| Crystal | Theory | Polycrystalline longitudinal sound velocity [km/s] | S-wave velocity of the polycrystalline material [km/s] | Θ_D (elastic) [K] | lab value |
|---|---|---|---|---|---|
| cubic cerium dioxide | PET-OMat-S (machine-learned potential) | 6.187 | 3.181 | 444.4 | longitudinal speed of sound = 6.357 km/s (cubic fluorite, ceramic, ultrasonic time of flight in Paris-Edinburgh press), transverse speed of sound = 3.39 km/s (cubic fluorite, ceramic, ultrasonic time of flight in Paris-Edinburgh press), Debye temperature = 455 K (polycrystal, calorimetric, T^3 term of the heat capacity below 10 K) |